Simulation summary

With PBEsol ΔSCF on HSE06 geometries, we obtain for the mean line of the regular Ga atoms inside the Al0.25Ga0.75As in a stack of pseudomorphic Al0.25Ga0.75As on GaAs(001) (remark: one small model of the interface; the alloy is an ordered stand-in; includes this model's interface dipole) a Ga 2p binding-energy shift from gaseous GaCl3, with the solid referenced to the VBM of GaAs and the gas to the vacuum level of -9.10 eV.

Calculations on gaseous YCl2(OMe2) (name: dichloro(dimethyl ether)yttrium) with ωB97M-V//ωB97X-D3(BJ) (remark: not checked against measurements) yield an AEA to a weakly bound anionic complex of fragments of 0.63 eV.

With PBEsol on r²SCAN geometries, we obtain for the model's 4 Ru atoms bonded to nine Ru in the electrode in a stack of metal-insulator-metal structure with Ru(0001) electrodes and an amorphous HfO2 dielectric (remark: atoms' shifts narrowly missed their lab check; one small model of the interface; the stack has a lower, rebuilt form) a mean Ru 3d binding energy minus its electrode-interior mean in the initial-state picture of -0.28 eV, a lower end of the range of initial-state Ru 3d XPS shifts relative to the mean line within the electrode of -0.32 eV and a Ru 3d ΔBE (initial state, max) vs. the electrode-interior average of -0.26 eV.

With r²SCAN+rVV10, we obtain for rearranged amorphous SiO2 with free OH groups after adsorption of 0.7 HCl/nm² (A = 1.45 nm² per surface cell) (remark: a rebuilt layer, which a real surface needn't reach; one patch of a glass that a learned potential made) a mean QTAIM (Bader) atomic charge of added Cl bonded to 1 Si of -0.78 e and a d(Cl-Si), mean for added Cl bonded to 1 Si of 2.026 Å.

Calculations on orthorhombic Au2Ga (No. 36) (lattice constants a < c < b) with r2SCAN yield an a-axis length of 3.366 Å, a lattice parameter b of 17.844 Å and a c-axis lattice parameter of 6.870 Å. Experimentally, it has a = 3.199, b = 18.023, c = 6.999 Å (diffraction, on the paper's own axes).

With r2SCAN, we obtain for a Pd_Al center in cubic NiAl (No. 221) a ΔV_rel, 216-site supercell of 2.5 Å^3, a distance from the point-defect atom to the closest nickel atom of 2.60 Å and a Bader net charge of the palladium atom forming the defect of -0.84 e.

With PBE0-D3(BJ)//ωB97X-D3(BJ), we obtain for the electron-induced heterolytic dissociation CH2FCF3 → CF3⁻ + CH2F⁺ in the gas phase (parent molecule: 1,1,1,2-tetrafluoroethane) (remark: not checked against measurements) a thermochemical reaction threshold ΔE(0 K) of 11.62 eV.

Calculations on a single Ni adatom on Si(100)-(2×1), with one H on each dimer atom with transition-state theory on rev-vdW-DF2 with r²SCAN+rVV10's prefactor (remark: the same calculation in r2SCAN+rVV10 missed its lab check on barriers; the adatom is metastable, as it's lower once it enters or rearranges the surface; it lies within the top layers, so is no ordinary adatom) yield a hopping rate per path in the second easiest direction at 25 °C of 1.2e-10 s⁻¹, a hopping rate per path in the second easiest direction at 100 °C of 4.4e-06 s⁻¹, a hopping rate per path in the second easiest direction at 250 °C of 0.72 s⁻¹ and a hopping rate per path in the second easiest direction at 400 °C of 550 s⁻¹.

With transition-state theory with Eckart tunneling on PW6B95-D3(BJ)//ωB97X-D3(BJ), we obtain for gas-phase protolytic ligand exchange between MoCl5 and CH3CH(CH3)OH forming Mo(CH3CH(CH3)O)Cl4 and HCl (remark: the same calculation in ωB97M-V missed its lab check on rates) a decadic logarithm of the reaction rate constant in cm³ per molecule per second at 100 °C in the high-pressure limit of -15.4, a decadic logarithm of the reaction rate constant in cm³ per molecule per second at 200 °C in the high-pressure limit of -15.4, a decadic logarithm of the reaction rate constant in cm³ per molecule per second at 300 °C in the high-pressure limit of -15.4 and a decadic logarithm of the reaction rate constant in cm³ per molecule per second at 400 °C in the high-pressure limit of -15.4.

Calculations on a Zn atom (neighbours O at 1.95, 1.97 and 1.98 Å; nearest metal Zn at 2.69 Å; 1.92 Å from the defect) at an O vacancy (charge +1; the missing O was bonded to 2 In and 2 Zn; nearest metals Zn at 1.9 Å, In at 2.2 Å, In at 2.3 Å, Zn at 2.5 Å and Zn at 3.2 Å) in InGaZnO4 quenched into the amorphous state at 270 K ps⁻¹ with r2SCAN (remark: not checked against measurements; a learned potential made the glass; the isotropic part lacks core polarization; this form is never the stable one in HSE06) yield a ⁶⁷Zn Fermi contact coupling constant of 146 MHz, a smallest-magnitude ⁶⁷Zn A-tensor principal component of 139 MHz, a principal value of A(⁶⁷Zn) with the second-largest magnitude of 140 MHz and a zinc-67 principal hyperfine parameter A of largest magnitude of 158 MHz.

Calculations on CoSn-type RhPb (cell and coordinates from the r²SCAN meta-GGA) with HSE06 yield a ballistic-limit conductance per cross-sectional area, current crossing the (0001) plane of 0.816 ×10¹⁵ S/m², a ballistic-limit conductance per cross-sectional area, current crossing the (10-10) plane of 0.229 ×10¹⁵ S/m², a ballistic-limit conductance per cross-sectional area, current crossing the (11-20) plane of 0.233 ×10¹⁵ S/m² and a ballistic-limit conductance per cross-sectional area, current crossing the (10-11) plane of 0.618 ×10¹⁵ S/m².

Calculations on cubic Cu (No. 225) (shear plane (111), shear direction [11-2], constant isotropic confining pressure 8 GPa, all other stresses relaxed, stress and strain zeroed after pressurization) with PBEsol yield a Cauchy shear stress at 17.5% shear strain of 2.58 GPa.

With PBE0-D3(BJ)//ωB97X-D3(BJ), we obtain for the gas-phase dissociative electron attachment e⁻ + 1,3-C4F6 → CF2CFCFCF + F⁻ (parent molecule: hexafluoro-1,3-butadiene) (remark: not checked against measurements) a thermochemical reaction threshold ΔE(0 K) of 2.18 eV.

With r²SCAN+rVV10, we obtain for the reaction Al(CF3COO)3* + 3 H* (on O) → Al vacancy holding 3 H + Al(CF3COO)3(g) at a top Al atom (originally bonded to 3 O) on pristine amorphous Al2O3 surface (A = 1.11 nm² per surface cell) (remark: not checked against measurements; crowded by its periodic images; one patch of a glass that a learned potential made) an energy to desorb the etch product of 5.12 eV.

With harmonic transition-state theory on optB88-vdW//rev-vdW-DF2, we obtain for the surface reaction HCOOH_ads → COOH_ads + H_ads on Mo(110) with 7.1 × 10¹⁴ cm⁻² of preadsorbed F (lateral cell area: 1.12 nm²) (remark: the same calculation in rev-vdW-DF2 missed its lab check on clean surfaces' barriers; the layer rearranges into a higher form than its reference, and a lower one may exist; the barrier may be too high, as the path starts above the reactants' lowest state) a log10(k_1/s⁻¹), forward step, T = 200 °C of 8.2, a log10(k_1/s⁻¹), forward step, T = 300 °C of 9.2 and a log10(k_1/s⁻¹), forward step, T = 400 °C of 9.8.

With r2SCAN, we obtain for a Mg_C center in 4H-SiC (No. 186) (4H structure, Mg displaced from the quasi-cubic C site on relaxation, defect charge +2, 2 unpaired spins) a closest Mg···Si contact distance among Si atoms adjacent to Mg or to its site before relaxation of 2.28 Å, a Mg–Si stretching force constant for the nearest Si among the neighbors of Mg and of its initial site of 11.6 eV/Å², a length of each of the 2nd through 4th shortest Mg–Si contacts, counting neighbors of Mg and of its unrelaxed position of 2.43 Å and a Mg–Si stretching force constant for the 2nd to 4th nearest Si among the neighbors of Mg and of its initial site of 7.8 eV/Å².

With harmonic transition-state theory on rev-vdW-DF2, we obtain for the reaction HCOOH* → HCO* + OH* on Ru(0001) precovered with 1.3 PhEt per nm² (1.59 nm² cell, PhEt: ethylbenzene) (remark: this method missed its lab check on clean surfaces' barriers) a log10(k_1/s⁻¹), forward step, T = 200 °C of 10.4, a log10(k_1/s⁻¹), forward step, T = 300 °C of 10.7 and a log10(k_1/s⁻¹), forward step, T = 400 °C of 10.9.

Calculations on H2O adsorbed on a full inhibitor layer of hexanethiol (bound by HexSH + OH* → C6H13S* + H2O; 4.2 per nm²) on amorphous HfO2 with 6.7 OH/nm² (slab cell with a surface area of 1.19 nm²) with rev-vdW-DF2//r²SCAN+rVV10 (remark: r2SCAN+rVV10 missed its lab check on layers' densities and losses; one patch of a glass that a learned potential made) yield an E_ads of the molecule (negative = bound) of -0.58 eV.

With ωB97M(2) with measured sublimation enthalpies and rev-vdW-DF2's formation energy of the solid, we obtain for the reaction Ru(dmbd)(CO)3(g) + 6 AlH3(N(CH3)3)(g) → RuAl6(s) + dmbd(g) + 6 N(CH3)3(g) + 3 CO(g) + 9 H2(g) (dmbd: 2,3-dimethylbutadiene) (remark: the same calculation in ωB97M-V missed its lab check) a ΔH(298 K) of reaction of 1.16 eV.

Calculations on the etch step (*GeH)(*Si)2SiH + HCl(g) → (*GeH)(*Si)SiHCl + *SiH (HCl breaking the Si-Si back bond) on (2×1)-reconstructed Si0.5Ge0.5(100) surface with each dimer atom terminated by one hydrogen atom (silicon atom with starting bonds of 1.49 Å to hydrogen, 2.35 and 2.36 Å to silicon and 2.46 Å to germanium, losing the 2.36 Å bond, 1.22 nm² simulation cell) with r²SCAN+rVV10 (remark: its k-points omit Γ, so the gap may be too wide; one random arrangement of the alloy) yield a calculated HOMO–LUMO gap of the thin slab before the step, including surface states of 1.68 eV, a calculated E_gap (thin slab, incl. surface states, TS) of 1.64 eV and a calculated band gap of the thin slab with adsorbed products, including surface states of 1.76 eV.

Calculations on the WSCl + Cl⁻ channel of DEA to gaseous WSCl2 with CCSD(T)//ωB97X-D3(BJ) (remark: not checked against measurements; a ground state's spin is unsure) yield a thermochemical reaction threshold ΔE(0 K) of 0.94 eV.

Calculations on In_Zn at the (111) CTB in cubic ZnSe (No. 216) (rotational twin, charge state +1) with PBEsol on r²SCAN geometries (remark: not checked against measurements) yield a dopant segregation energy at the site closest to the fault plane, taken from the side of the polar fault with the lower dopant energy, negative values meaning segregation is favored of -0.008 eV and a dopant segregation energy at the most favorable site near the fault, taken from the side of the polar fault with the lower dopant energy, negative values meaning segregation is favored of -0.007 eV.

With HSE06 on r²SCAN+rVV10 geometries, we obtain for monoclinic (P21/c) ZrO2 with N on 3.12% of the anion sites and compensating vacancies on 1.56% of the O sites (clamped to the polar phase's (111) plane at 0% biaxial strain, in its own lowest orientation, Zr32O61N2 cell) (remark: not checked against measurements; the monoclinic phase is strongly distorted) a calculated electronic band gap (counting any defect levels) of 4.66 eV.

Calculations on an O atom (neighbours Zn at 1.86 Å (which has 4 O), Zn at 1.90 Å (4 O), Zn at 1.92 Å (4 O)) in amorphous In-Ga-Zn-O (In:Ga:Zn = 1:3:6) (defect-free, melt-quenched sample 1, broadened by 1 eV, energy scale aligned to the experimental peak of ZnO) with r²SCAN with half a core hole (remark: such values missed their lab check; a learned potential made the glass) yield an O K-edge absorption threshold (taken at a cross-section of 0.25 Mb) of 531.53 eV, an O K-edge XAS centroid (528–548 eV) of 538.68 eV, an energy of the 1st of 2 peaks in the oxygen K-edge X-ray absorption spectrum of 536.8 eV and an O K-edge NEXAFS peak energy (2nd peak out of 2) of 542.5 eV.

Calculations on interstitial As in wurtzite CdSe (P63mc) with r²SCAN+rVV10 (remark: this charge state isn't settled) yield a minimum As–Se interatomic distance in charge state +3 of 2.50 Å, a minimum As–Cd interatomic distance in charge state +1 of 2.46 Å, a minimum As–Se interatomic distance in charge state 0 of 2.41 Å and a minimum As–Se interatomic distance in charge state -1 of 2.39 Å.

With PBEsol, we obtain for Pt randomly substituted for Ni in orthorhombic NiSi (No. 62) (Ni-site fraction 12%, overall site fraction 6.2/100) a typical Pt–Pt nearest-neighbor distance of 3.64 Å, a typical d_NN(Pt→Ni) of 2.68 Å, a typical d_NN(Pt→Si) of 2.36 Å, a typical Ni–Ni nearest-neighbor distance of 2.66 Å, a typical d_NN(Ni→Si) of 2.27 Å and a typical Si–Si nearest-neighbor distance of 2.63 Å.

With r²SCAN+rVV10 on rev-vdW-DF2 geometries, we obtain for an ordered monolayer of the thiol C18H38S (R-SH → RS* + ½ H2, R = octadecyl) on uncoated TiN(100) substrate (2-molecule cell, 4.48 molecules/nm²) (remark: not checked against measurements) an energy change per molecule on reaction of the gas with the uncoated surface (negative if energy is released) of -2.86 eV and a substrate work function before coating of 2.78 eV.

With r²SCAN-D4/SMD//B3LYP-D4, we obtain for the aqueous cleavage of the Si-Si bond of SiH2(SiH3)-SiH3 (a cluster model of silicon) by OH⁻ with N(CH3)4⁺ (3 further explicit waters, etchant at 1 mol/L, its parts already together, associative path) (remark: this method missed its lab check; no saddle was found, so a constrained structure stands in for it) a Gibbs free energy of TS2 (Si–Si bond cleavage) relative to the separated reactants at 25 °C of 59.7 kJ mol⁻¹.

With RPBE, we obtain for the Si adatom on Si-terminated MnP-type RhSi(001) (ideal cut, lowest-energy termination) (remark: the same calculation in r2SCAN missed its lab check on pure metals' adatoms; its lowest form is Si vacancy plus 2 × Si adatom; a lower path may exist; a lower form of the defect may exist; this ideal face wouldn't be stable in equilibrium) a hopping barrier across [010] of 1.06 eV and an energy of the saddle point for diffusion perpendicular to [010] with respect to the unreconstructed defect of 0.97 eV.

Calculations on a free-standing (100) film of 12 cation layers cut from polar orthorhombic (Pca21) ZrO2 (polar axis c, bare) with r²SCAN+rVV10 (remark: not checked against measurements) yield a bulk-normalized polar displacement at the slab center (component along the bulk polarization) of 98 %, a magnitude of the in-plane cation–anion polar displacement at the film center of 0.283 Å and a magnitude of the cation off-centring relative to the anions, perpendicular to the surface, at the centre of the film of 0.000 Å.

Calculations on gaseous AlCl3(NCMe) (name: (acetonitrile)trichloroaluminium) with binary-encounter-Bethe (BEB) theory on Hartree-Fock orbitals with an ωB97M-V threshold (remark: not checked against measurements) yield a maximum total ionisation cross section by electron impact of 17.6 Å² and an incident electron energy at maximum ionization cross section of 71 eV.

Calculations on the (v_Ge + v_Ge) complex in diamond-cubic Ge (No. 227) (at the measured lattice, charge -2, spin 1, about C2h symmetry, nucleus: Ge with 4 Ge at 2.45 to 2.52 Å, 2.52 Å from the atom with the most spin, mean of 4 alike) with PBEsol on HSE06 geometries (remark: the ground state is unsure; probably depends on the cell's size) yield a spin density integrated over the atom's Voronoi cell of 0.035 electrons.